DFT results

## WNiAl3 in I4mm, at 10 GPa
DFT-PBE results
lattice parameter a: 3.060 Å
c: 14.29 Å
mass density: 8.024 g/cm^3
avg. NN distance rNN: 2.550 Å
shortest Ni nearest-neighbour distance: 2.475 Å
longest Ni bond length in the first coordination shell: 3.060 Å

## Ga2NBr in P3m1, at the lattice parameters of Ga2NI
DFT-r2SCAN results
calculated lowest direct bandgap: 0.518 eV

## CaSnPbCl6 in P312, -1.2% biaxial strain in the (0001) plane
DFT-PBE results
hole effective mass (harmonic mean over directions): 0.896 m0

## GaAl2Sb3 in Imm2, +1% [010] uniaxial strain
AM05 results
conduction-band effective mass: 0.05 m0

## Bi2S3, 2D slab
PBE+D3(BJ) results
calculated lowest direct bandgap: 1.495 eV

## Cd6S5Se in P3m1
PET-MAD-S 1.6 (machine-learned potential) results
C44: 12.58 GPa
ν (Hill average): 0.384
aggregate compressional wave velocity VP: 4.007 km s⁻¹
polycrystalline shear wave velocity: 1.742 km s⁻¹
θD^el: 197.9 K

## BaIrO3 in Pm-3m
CHGNet 0.3.0 (machine-learned potential) results
bulk modulus K: 170 GPa

## 4H hexagonal Ag, strained +6.75% in shear between [1-100] and [0001]
RPBE+D3 results
calculated E_gap: 0.0 eV
observed: unstrained Ag (Fm-3m): band gap 0 eV (a metal, no gap)